When In0.75Ga0.25P (P63mc) is measured, the band gap is 1.6 eV (nanostructure, 10 K, photoluminescence assigned to band-to-band emission). Calculations on ordered In0.75Ga0.25P (No. 38) (ε_biax = +1.5% in the (001) plane, all other strains zero) with DFT-PBE yield a theoretical band gap of 0.50 eV. With PBE+D4, we obtain for Al2InN3 (Cmc21) (+3% biaxial strain in the (001) plane) a theoretical band gap of 1.78 eV. Calculations on Au2ZnSiS4 (No. 121) with hybrid DFT (HSE06) yield a theoretical band gap of 1.44 eV. Calculations on WSTe (No. 164) (ε_biax = -0.75% in the (0001) plane) with PBE0 yield a theoretical band gap of 1.30 eV. With r2SCAN+D3(BJ)-ATM, we obtain for InGaAl2N4 (No. 82) (ε = +2.4% along [100], all other strain components zero) a theoretical band gap of 2.41 eV. Experiment gives ZnGeN2 (Pna21) a band gap of 3.2 eV (powder, diffuse reflectance at room temperature). Calculations on orthorhombic ZnGeN2 (No. 33) with PBE0@PBE yield a theoretical band gap of 3.68 eV. With WC, we obtain for In2Al2NAs3 (No. 6) (uniaxial [100] strain of +1.2%) a theoretical band gap of 0.00 eV. Experiment gives In0.5Ga0.5N (alloy, wurtzite, P63mc) a band gap of 1.75 eV (film, 295 K, optical absorption). With TPSS, we obtain for InGaN2 (P4/mmm) a theoretical band gap of 0.00 eV. Experiment gives unstrained PbFCl (P4/nmm) a band gap of 5.2 eV (single crystal, reflection spectroscopy). With GLLB-SC, we obtain for PbFCl (No. 129) (using the BaFCl cell parameters) a theoretical band gap of 5.99 eV. With PW91, we obtain for In2Cu (No. 225) (under 20 GPa) a theoretical band gap of 0.00 eV. Calculations on Ga2AlSb3 (No. 119) (ε_biax = -3% in the (001) plane, all other strains zero) with HSE06@PBE yield a theoretical band gap of 1.30 eV. As measured, unstrained CrCo2Al (L2_1, Fm-3m) has a band gap of 0 eV (metallic, no gap). With DFT (LDA), we obtain for L21 CrCo2Al (ε_biax = +0.5% in the (111) plane) a theoretical band gap of 0.00 eV. With PBEsol+U, we obtain for CaBaTi2O6 (P4/mmm) a theoretical band gap of 2.07 eV. Experiment gives Cu2Se (α, Fm-3m) a band gap of 1.25 eV. Calculations on Cu2Se (R-3m) with GW (G0W0@PBE) yield a theoretical band gap of 0.33 eV. Calculations on Ti3Nb3C4Si2 (P3m1) with DFT (r2SCAN) yield a theoretical band gap of 0.00 eV. Calculations on Pd3Pt2NiGe3 (Pm) with r2SCAN+rVV10 yield a theoretical band gap of 0.00 eV.